HSE06+D3(BJ) gives As_O in montroydite (mercuric oxide) (Pnma) (1-in-16 replacement) a calculated widest gap near the Fermi level of 1.167 eV, a calculated gap between filled and empty levels of 1.167 eV, a net spin moment of the cell of 1 μB and a largest spin moment on one atom of 0.342 μB. Experimentally, undoped HgO (Pnma) has a band gap of 1.9 eV (powder).

LDA gives AgIBr2 (C2/m) (remark: doubtful: the gap is so narrow that the bands may be inverted) a hole mass (harmonic mean over directions) of 1.220 m_e.

PET-MAD-S 1.6+D3(BJ) (machine-learned potential) predicts that In3AlGaBP6 (Cm) has a shear modulus (Hill average) of 42.15 GPa, a Young's modulus (Hill average) of 107.7 GPa, a highest zone-centre vibration of the computed cell of 662.9 cm⁻¹, a Poisson's ratio (Hill average) of 0.278, a Vickers hardness (empirical estimate) of 6.365 GPa and a longitudinal speed of sound in a polycrystal of 5.698 km/s.

SevenNet-l3i5 (machine-learned potential) predicts that Si substituting for P (site 3 of 4) in In2PAs (P3m1) (1 in 12) has a substitution energy of 1.15 eV.

PBEsol gives Hf_Ti in C15 Co2Ti (Fd-3m) (1-in-8 replacement) a substitution energy of -0.17 eV.

optB88-vdW gives Bi5PtSr8 (I-4) a density of states within about 0.4 eV of the Fermi level of 0.569 states/eV per atom.

HSE06 gives Sn substituting for Pb (site 2 of 4) in Pb8STe7 (P-1) (1 in 16) (remark: doubtful: the cells may differ in a second way, such as a distortion that only some of them made, so their differences needn't come from the stated change) a calculated widest gap near the Fermi level of 1.032 eV and a calculated gap between filled and empty levels of 1.032 eV.

r²SCAN predicts that SrGe2O5 (P-1) has a calculated band gap of 3.10 eV.